At the GW (G0W0 from r2SCAN) level, a 2D sheet of Ge2SeTe (#26) (3 layers) (remark: doubtful: the cells may differ in a second way, such as a distortion that only some of them made, so their differences needn't come from the stated change) shows a computed minimum vertical band gap of 0.630 eV.
According to HSE06, RbCuO2 (C2/c) has a computed minimum vertical band gap of 3.298 eV.
At the HSE12 level, the (010) surface plane of Al2InN5Sc2 (#44) (6.6 Å film) shows a computed minimum vertical band gap of 3.085 eV.
According to HISS, AuSbSnTe3 (#11) has a computed minimum vertical band gap of 1.140 eV.
According to HSE06, the (100) surface plane of BaO3Pd (#12) (14.6 Å film) has a computed minimum vertical band gap of 3.471 eV.
At the HSE06 level, the (010) surface plane of As2BIn3Sb2 (#8) (6.3 Å film) shows a computed minimum vertical band gap of 0.789 eV.
At the HSE12 level, a 2D sheet of BSe (#166) (2 layers) shows a computed minimum vertical band gap of 4.294 eV.
According to r2SCAN+D3(BJ), the (11-20) surface plane of LuNaO2 (#166) (9.9 Å film) has a computed minimum vertical band gap of 2.866 eV.
According to HSE06+D3, a sheet of SbSeCl (P63mc) (2 layers) has a computed minimum vertical band gap of 1.429 eV.
At the r²SCAN level, the (010) surface of AgGaO2 (Pna21) (3.5 Å film) shows a computed minimum vertical band gap of 1.750 eV. Experiment gives bulk AgGaO2 (β, cristobalite structure, Pna21) a band gap of 2.18 eV.
At the N12-SX level, the (10-10) surface plane of Al2Ga3InN6 (#157) (9.6 Å film) shows a computed minimum vertical band gap of 3.307 eV.
At the HSE06 level, the (100) surface of In4AlP5 (I-4m2) (8.2 Å film) shows a computed minimum vertical band gap of 2.188 eV. When Al0.2In0.8P (P63mc) is measured, the band gap is 1.8 eV (nanostructure, 300 K, broad cathodoluminescence peak assigned to the shell).
At the HSEsol level, the (100) surface of In2AlNAs2 (I-4m2) (4.0 Å film) shows a computed minimum vertical band gap of 1.189 eV.
According to r2SCAN+D3(BJ), Se8Sn3Zr (#10) has a computed minimum vertical band gap of 0.516 eV.
According to r²SCAN, the (010) surface of Ag2HgSnS3Te (Cm) (12.3 Å film) has a computed minimum vertical band gap of 1.101 eV.
At the HISS+SOC level, the (100) surface plane of Li3NbO4 (#139) (8.2 Å film) shows a computed minimum vertical band gap of 5.383 eV.
According to HSE06, the (11-20) surface of MgCdZn2Te4 (P3m1) (6.6 Å film) has a computed minimum vertical band gap of 2.979 eV.
At the HISS level, a thin film exposing the (10-10) face of Be3N2 (about 7 Å thick, with Zn for the outermost Be) shows a computed minimum vertical band gap of 3.046 eV.
According to WC, the (101) surface plane of MgNaSb (#129) (11.8 Å film) has a computed minimum vertical band gap of 0.620 eV.
At the HSE06 level, the (11-20) surface of KLuO2 (P63/mmc) (5.0 Å film) shows a computed minimum vertical band gap of 2.623 eV.
At the HSE06 level, the (11-20) surface of CsICl6 (R-3m) (10.0 Å film) shows a computed minimum vertical band gap of 3.117 eV.
At the GW (G0W0 from r2SCAN) level, the (11-20) surface plane of C2CsPtRb (#156) (8.2 Å film) shows a computed minimum vertical band gap of 1.819 eV.
At the TASK level, Hf3PtS8 (P2/m) shows a computed minimum vertical band gap of 1.984 eV.
At the HSEsol level, a 2D sheet of O8P2W (#164) (1 layer) shows a computed minimum vertical band gap of 2.876 eV.
At the HSE06+D3 level, AsClSe (#12) shows a computed minimum vertical band gap of 1.781 eV and a directional harmonic mean hole mass ⟨1/mh*⟩⁻¹ of 0.814 m_e.
According to HSE06, the (110) surface plane of Pb3S3Se2Sn2 (#107) (11.8 Å film) has a computed minimum vertical band gap of 1.691 eV.
At the HSE06 level, the (11-20) surface of KIrS2 (R3m) (12.9 Å film) shows a computed minimum vertical band gap of 1.311 eV.
According to r²SCAN, the (110) surface of zinc-blende BePo (F-43m) (8.2 Å film) has a computed minimum vertical band gap of 2.430 eV.
According to HSE06, AuCuS3Se (#11) has a computed minimum vertical band gap of 1.665 eV.
At the HISS level, BeSeTe2Zn2 (#156) shows a computed minimum vertical band gap of 2.174 eV.
According to HSE06, F6LiV (#12) has a computed minimum vertical band gap of 5.036 eV.
According to HISS+SOC, the (010) surface plane of Bi2GeSe5Sn (#8) (5.8 Å film) has a computed minimum vertical band gap of 1.554 eV.